DFT results

[HSE06] Pb2TeSe4S2 (C2): N(E) within ~0.2 eV of E_F = 0.369 states/eV per atom
[mBEEF] GeSiO4 (I-4): volume = 15.4 Å³ per atom
[r2SCAN] rhombohedral silver fulminate (AgNCO), at p = 4 GPa: static relative permittivity = 6.3
[MS-B86bl] TiRhCuAl (F-43m): calculated band-gap energy = 0.00 eV
[TASK] ordered Ba0.5Sr0.5AgP (P-3m1) (remark: doubtful): electron effective mass m* = 0.98 m0
[MS0] ordered Hf0.5Ti0.5SeTe (P2/m): N(E) within ~0.2 eV of E_F = 0.209 states/eV per atom
[LDA] SnSiGe2 (Pmm2), at 1.5 GPa: volume = 23.7 Å³ per atom
[HSE06+D3(BJ)] 1T-PdS2 (P-3m1), on the lattice of PdSe2 (remark: without LO-TO splitting): ω_max(Γ) = 332 cm-1; vs experiment: PdS2 (Pbca): highest zone-centre phonon 482 cm⁻¹ (film, 10 nm, polarized Raman)
[PBEsol] IrSrGe3 (I4mm): ρλ along the c-axis = 14.45 10⁻¹⁶ Ω m²
[mBJ] CdPb4Te5 (I4/m): electron effective mass m* = 0.20 m0
[WC] ordered Cd0.25Zn0.25Hg0.5Se0.75Te0.25 (Cm): ΔE_f = -0.34 eV atom⁻¹
[PET-OMAD-S (machine-learned potential)] HfSn2GeO8 (Cmmm): bulk modulus = 202 GPa